Simulation summary

We ran DFT-LDA on TiSi (titanium monosilicide) (Cmmm) and found that its cell volume per atom is 13.8 Å³ per atom. We ran GGA-PBE on Al3As2N (P3m1) and found that its crystal density is 3.587 g/cm^3, its avg. NN distance r_NN is 2.197 Å, its lattice constant a is 3.753 Å, its unit-cell parameter c is 9.289 Å and its average distance from the N site to its 4 nearest neighbors is 2.141 Å. We ran GGA-PBE on PdCo (P-3m1) and found that its Drude ħω_p (c-axis component) is 5.066 eV, its direction-averaged ρλ is 7.758 10⁻¹⁶ Ω m², its ρλ figure of merit for basal-plane transport is 6.689 10⁻¹⁶ Ω m² and its ρ_0 × λ (∥ c) is 11.40 10⁻¹⁶ Ω m². We ran GGA-PBE on a nanosheet of As2S2Se (+2% in-plane biaxial strain) and found that its E_vac − E_VBM is 5.80 eV. When CuMg (P4mm) is calculated with PW91 (remark: doubtful), the electronic density of states near the Fermi level (within about 0.2 eV) is 0.329 states/eV per atom. We ran GGA-PBEsol on BiNbO6Sn2 (Amm2) (remark: without LO-TO splitting) and found that its highest phonon wavenumber at q = 0 (without LO–TO splitting) is 780 cm^-1. When Ag3Hf (Pm-3m) is calculated with WC, the computed energy gap is 0.00 eV. We ran GGA-PBEsol on CGe2Si4Sn (P3m1) (P3m1 configuration, 31% heteroatomic pairs) and found that its cell volume per atom is 19.7 Å³ per atom. When AgNaS4Sc2 (C2/m) (at a pressure of 1 GPa) is calculated with GGA-PBEsol, the lattice constant a is 14.40 Å, the b-axis lattice constant is 3.660 Å, the unit-cell parameter c is 6.327 Å, the crystal density is 3.869 g/cm^3 and the avg. NN distance r_NN is 2.589 Å. When alpha-quartz silica (P3221) is calculated with BKS (force field), the cell volume per atom is 12.7 Å³ per atom. When it is measured, the volume is 12.62 Å³/atom (diffraction). We ran PBE+D3(BJ) on Ga4Te2SeS (P3m1) (-2.4% biaxial strain in the (0001) plane) and found that its lowest zone-centre optic mode frequency (negative when imaginary) is 18.76 cm^-1. When W3MoS8 (Pmm2) (+1.6% biaxial strain in the (010) plane) is calculated with GFN1-xTB (tight binding), the electron effective mass is 0.72 m₀.